Computed values

hexagonal sodium phosphide (P6₃/mmc, hexagonal) | DFT (PBEsol) | cell volume per atom: 23.1 Å3/atom; vs experimental value: volume 23.32 Å³/atom (165 K, diffraction)
trigonal SnGeSi₄ (P3m1, trigonal), +1.6% uniaxial strain along [0001], other dimensions held | SCAN | electronic DOS in a window of about ±0.4 eV centered on the Fermi energy: 0.082 states/eV per atom
rhombohedral LaKO₂ (R3m, rhombohedral) | hybrid DFT (HSE06) | calculated lowest direct band-gap energy E_dir: 5.545 eV
tetragonal RhNb₂Si₂ (P4/mbm, tetragonal) | PET-OMat-S (machine-learned potential) | cell volume per atom: 15.2 Å3/atom
monoclinic GaAlSc₆Si₄ (C2/m, monoclinic), +1.6% biaxial strain in the (001) plane, other dimensions held | DFT (PBEsol) | wavenumber of the lowest-lying optical phonon at the Brillouin zone centre (negative if imaginary): 92.39 cm⁻¹
zinc-blende beryllium sulfide, +0.75% biaxial strain in the (110) plane | DFT (r2SCAN) | E_strained − E_unstrained: 1.063 meV per atom | mean in-plane stress σ∥ (positive = tensile): 1.661 GPa
tetragonal AlMnMo (I4mm, tetragonal) | HISS | Debye temperature from elastic wave velocities: 598.0 K
rhombohedral PdMgO₃ (R3̄, rhombohedral) | AM05 | calculated lowest direct band-gap energy E_dir: 1.741 eV
orthorhombic Zn₄BeSe₃Te₂ (Imm2, orthorhombic), -1.5% uniaxial strain along [010], other dimensions held | hybrid DFT (HSE06) | calculated Eg: 2.35 eV
trigonal Mo₃TiSe₂Te₆ (P3m1, trigonal), -2% uniaxial strain along [1-100] | optB88-vdW | electronic DOS in a window of about ±0.4 eV centered on the Fermi energy: 0.357 states/eV per atom
tetragonal Zn₂CdHgTe₄ (P4̄m2, tetragonal) | PET-OMat-S (machine-learned potential) | cell volume per atom: 32.9 Å3/atom
CsLiCdF6 (P312) | DFT (r2SCAN) | wavenumber of the lowest-lying optical phonon at the Brillouin zone centre (negative if imaginary): 52.19 cm⁻¹
In2SeI4 (I4/mmm) | hybrid DFT (HSE06) | calculated lowest direct band-gap energy E_dir: 1.968 eV
LiInGeF6 (P312) | DFT (LDA) | cell volume per atom: 14.2 Å3/atom
thortveitite-type indium disilicate, -2.4% uniaxial strain along [010], other dimensions held | DFT (PBEsol) | total (electronic + ionic) dielectric constant: 9.6
monoclinic HfBaAs₂O₈ (C2/m, monoclinic), at 16 GPa | r²SCAN+D3(BJ)-ATM | wavenumber of the lowest-lying optical phonon at the Brillouin zone centre (negative if imaginary): -29.76 cm⁻¹ | average ε∞: 3.495 | static refractive index n(0) averaged over directions: 1.870